Q: What does DFT-r2SCAN give for ZnPt$_{2}$TiLa in I$\bar{4}$m2 ((100) biaxial strain, ε$_{∥}$ = +2.25%, ε$_{⊥}$ = 0) (remark: without LO-TO splitting)?
A: The top optical phonon is 208 cm⁻¹.

Q: What does DFT-r2SCAN give for CaSiN$_{2}$ in I$\bar{4}$2d?
A: The volume is 12 Å³ per atom.
As measured, CaSiN2 (Pbca) has a volume of 12.11 Å³/atom (150 K, diffraction).

Q: What does DFT-r2SCAN give for Co$_{2}$MnMg in P4/mmm ((001) in-plane biaxial strain of -2.25%)?
A: The density of states within about 0.2 eV of the Fermi level is 0.766 states/eV per atom, the mean Fermi velocity is 2.602 10⁵ m/s, the spin polarisation near the Fermi level is 7.58 %, the largest spin moment on one atom is 2.531 μB, the energy relative to the unstrained cell is 9.329 meV/atom and the mean in-plane stress, positive in tension is -5.379 GPa.

Q: What does DFT (LDA) give for ordered Na$_{0.5}$Li$_{0.5}$O in P$\bar{6}$m2?
A: The volume is 10 Å³ per atom.

Q: What does TM give for Pt$_{2}$ZrSSe$_{5}$ in Cm?
A: The mean electron mass is 0.61 electron masses.

Task: estimate the DFT-r2SCAN result for SnP$_{3}$ in Pmm2 (using the SnAs$_{3}$ cell parameters).
Answer: density of states within about 0.2 eV of the Fermi level 0.480 states/eV per atom

Task: estimate the DFT-PBEsol result for PdTi$_{3}$ in I4/mmm.
Answer: mean Fermi velocity 1.852 10⁵ m/s, Drude plasma energy (mean over directions) 3.901 eV, Drude plasma energy (in the basal plane) 4.409 eV, Drude plasma energy (along c) 2.600 eV, resistivity times mean free path, ρλ (mean over directions) 10.54 10⁻¹⁶ Ω m² and resistivity times mean free path, ρλ (in the basal plane) 8.840 10⁻¹⁶ Ω m²

Task: estimate the DFT-r2SCAN result for ordered CdGeP$_{0.5}$As$_{1.5}$ in C2.
Answer: volume 25 Å³ per atom

Task: estimate the DFT-PBEsol result for AlGa3O4 in P1.
Answer: bulk modulus 80 GPa

Q: What does DFT-r2SCAN give for LuBa$_{2}$O$_{3}$Cl in P4/nmm?
A: The density is 6.364 g/cm³, the mean distance to the nearest neighbour is 2.414 Å, the lattice constant a is 4.330 Å, the lattice constant c is 14.84 Å and the mean distance from the Lu site to its 5 nearest neighbours is 2.169 Å.

Q: What does BLYP+D3 give for antifluorite SnCa$_{2}$ (+2% strain along [001], no Poisson relaxation)?
A: The computed band gap is 1.2 eV.
As measured, unstrained SnCa2 (Pnma) has a band gap of 0.9 eV (298 K).

Q: What does AM05 give for Ga$_{2}$Zn$_{2}$Ba$_{2}$Sr in R$\bar{3}$m?
A: The density of states within about 0.2 eV of the Fermi level is 0.652 states/eV per atom.

Task: estimate the DFT-PBEsol result for GaCdCuS$_{3}$ in Cm ((001) in-plane biaxial strain of -1.5%).
Answer: volume 20 Å³ per atom

Q: What does DFT-PBEsol give for Zn$_{2}$As$_{3}$Br in C2/c?
A: The transverse speed of sound in a polycrystal is 2.272 km/s and the elastic Debye temperature is 268.0 K.

Task: estimate the HISS result for Ti4AlBi in C2/m.
Answer: volume 18 Å³ per atom

Task: estimate the DFT-r2SCAN result for Zn$_{2}$PdRh in P4/mmm.
Answer: density of states within about 0.2 eV of the Fermi level 0.223 states/eV per atom, Drude plasma energy (mean over directions) 5.575 eV, Drude plasma energy (in the basal plane) 5.673 eV, Drude plasma energy (along c) 5.373 eV, resistivity times mean free path, ρλ (mean over directions) 14.68 10⁻¹⁶ Ω m² and resistivity times mean free path, ρλ (in the basal plane) 14.02 10⁻¹⁶ Ω m²

Task: estimate the DFT-r2SCAN result for Sn$_{4}$AgCo$_{2}$ in R$\bar{3}$m (remark: without LO-TO splitting).
Answer: top optical phonon 211 cm⁻¹

Task: estimate the DFT-PBEsol result for In$_{3}$P$_{2}$N in I$\bar{4}$m2.
Answer: volume 22 Å³ per atom

Q: What does DFT (LDA) give for Al$_{2}$Nb$_{2}$Zr in P4/mbm?
A: The density of states within about 0.2 eV of the Fermi level is 0.659 states/eV per atom.

Q: What does PBEsol+D3(BJ)+SOC give for wurtzite CdS in P6$_{3}$mc?
A: The computed band gap is 1.0 eV.
As measured, it has a band gap of 2.42 eV (wurtzite, at Γ).

Q: What does DFT-r2SCAN give for Ca5VO6 in C2/m (+2% uniaxial strain along [010], other dimensions held) (remark: not the ground state)?
A: The computed band gap is 1.4 eV.

Task: estimate the DFT-r2SCAN result for Cu$_{2}$AgPS$_{4}$ in Pmn2$_{1}$.
Answer: lattice constant a 7.634 Å, lattice constant b 6.268 Å, lattice constant c 6.175 Å, density 4.430 g/cm³, mean distance to the nearest neighbour 2.183 Å and shortest distance from P to its first shell of neighbours 2.077 Å
Experimentally, it has a = 7.632, b = 6.292, c = 6.176 Å (single crystal, 293 K, single-crystal X-ray diffraction, on the paper's own axes).

Task: estimate the WC result for TiAuIn in F-43m (+2% biaxial strain in the (001) plane).
Answer: volume 21 Å³ per atom

Q: What does HISS give for ordered Mo$_{0.375}$W$_{0.625}$ in Cmmm?
A: The computed band gap is 0.0 eV.

Task: estimate the vdW-DF2 result for AgCuGe$_{4}$P$_{6}$ in Cm.
Answer: density of states within about 0.4 eV of the Fermi level 0.174 states/eV per atom and energy of mixing from CuGe2P3 and AgGe2P3 in the Imm2 structure 7.001 meV/atom

Q: What does DFT-PBEsol give for Mn$_{3}$Cd$_{3}$Se$_{4}$Te$_{2}$ in P3m1 (using the Mg$_{3}$Mn$_{3}$Se$_{4}$Te$_{2}$ cell parameters)?
A: The net moment is 1.2 μB per atom.

Q: What does SOGGA give for Pd7Ga in Fm-3m?
A: The volume is 14 Å³ per atom.

Q: What does DFT-PBEsol give for PdPtAuCu2 in Cm?
A: The bulk modulus is 197 GPa.

Task: estimate the optB86b-vdW result for monoclinic C2MnN2SSe in #8 (remark: not the ground state).
Answer: computed band gap 0.7 eV

Task: estimate the DFT-PBEsol result for Ga$_{3}$BN$_{3}$As in P3m1.
Answer: volume 13 Å³ per atom

Task: estimate the DFT-r2SCAN result for InTa$_{3}$ in P4/mmm ((100) in-plane biaxial strain of +2.4%).
Answer: lattice constant c 6.511 Å, density 14.25 g/cm³, mean distance to the nearest neighbour 2.884 Å, shortest distance from Ta to its first shell of neighbours 2.843 Å, longest distance from Ta to its first shell of neighbours 3.513 Å and strain normal to the (100) plane -2.376 %

Q: What does r2SCAN+SOC give for Sn$_{8}$AuAgIr$_{2}$ in I4/mmm (under +6.75% shear between [001] and [100])?
A: The density of states within about 0.4 eV of the Fermi level is 0.394 states/eV per atom, the energy relative to the unstrained cell is 7.394 meV/atom and the shear stress is 1.455 GPa.